{"formula": "hexagonal NaIF2", "sg": "P6_3/mmc", "xc": "HSE06 hybrid DFT", "remark": "doubtful: two programs disagree under PBEsol", "c-axis lattice parameter [Å]": 12.24}
{"formula": "MoSi2-type PdTi2", "sg": "I4/mmm", "case": "-1.5% uniaxial strain along [100]", "xc": "r2SCAN meta-GGA", "c-axis lattice parameter [Å]": 10.03, "crystallographic density Dx [g/cc]": 7.054, "average nearest-neighbour interatomic distance [Å]": 2.730, "minimum first-shell coordination distance d_min of Pd [Å]": 2.730, "longest Pd–neighbour distance in the first coordination sphere [Å]": 2.730, "mean lateral strain ε_lat [%]": 0.555, "lab value": "unstrained PdTi2 (I4/mmm): a = 3.09, c = 10.054 Å (diffraction)"}
{"formula": "tetragonal GaCoFe4", "sg": "P4/mmm", "xc": "r2SCAN meta-GGA", "c-axis lattice parameter [Å]": 8.170, "crystallographic density Dx [g/cc]": 8.188, "average nearest-neighbour interatomic distance [Å]": 2.490, "Ga–neighbour distance averaged over the 14 closest atoms [Å]": 2.669}
{"formula": "hexagonal VWTe4", "sg": "P-6m2", "xc": "r²SCAN+rVV10", "remark": "doubtful: two programs disagree under rVV10", "c-axis lattice parameter [Å]": 14.08}
{"formula": "chalcopyrite ZnSiSb2", "case": "+0.5% biaxial strain in the (100) plane", "xc": "HSE06 hybrid DFT", "c-axis lattice parameter [Å]": 12.00, "crystallographic density Dx [g/cc]": 5.043, "average nearest-neighbour interatomic distance [Å]": 2.608, "minimum first-shell coordination distance d_min of Zn [Å]": 2.649, "longest Zn–neighbour distance in the first coordination sphere [Å]": 2.650, "out-of-plane strain normal to (100) [%]": -0.449}
{"formula": "tetragonal GaInCu2S4", "sg": "I-4", "case": "-1.5% uniaxial strain along [110]", "xc": "HSE06 hybrid DFT", "c-axis lattice parameter [Å]": 10.97, "crystallographic density Dx [g/cc]": 4.542, "average nearest-neighbour interatomic distance [Å]": 2.325, "minimum first-shell coordination distance d_min of In [Å]": 2.466, "longest In–neighbour distance in the first coordination sphere [Å]": 2.469, "mean lateral strain ε_lat [%]": 0.443}
{"formula": "kotulskite (PdTe)", "case": "+2.4% biaxial strain in the (10-10) plane", "xc": "r2SCAN meta-GGA", "c-axis lattice parameter [Å]": 5.874, "crystallographic density Dx [g/cc]": 8.795, "average nearest-neighbour interatomic distance [Å]": 2.775, "minimum first-shell coordination distance d_min of Te [Å]": 2.775, "longest Te–neighbour distance in the first coordination sphere [Å]": 2.843, "out-of-plane strain normal to (10-10) [%]": -3.081, "lab value": "unstrained PdTe (NiAs type, P63/mmc): a = 4.13, c = 5.66 Å; unstrained PdTe (kotulskite, nickeline type, P63/mmc): density = 9.18 g/cm³"}
{"formula": "AlB2-type NbB2", "case": "-0.8% biaxial strain in the (10-10) plane", "xc": "r2SCAN meta-GGA", "c-axis lattice parameter [Å]": 3.295, "crystallographic density Dx [g/cc]": 6.949, "average nearest-neighbour interatomic distance [Å]": 1.997, "minimum first-shell coordination distance d_min of Nb [Å]": 2.428, "longest Nb–neighbour distance in the first coordination sphere [Å]": 2.439, "out-of-plane strain normal to (10-10) [%]": 0.421, "lab value": "unstrained NbB2 (AlB2 type, P6/mmm): a = 3.086, c = 3.318 Å; unstrained NbB2 (hexagonal, P6/mmm): density = 6.8 g/cm³ (298 K)"}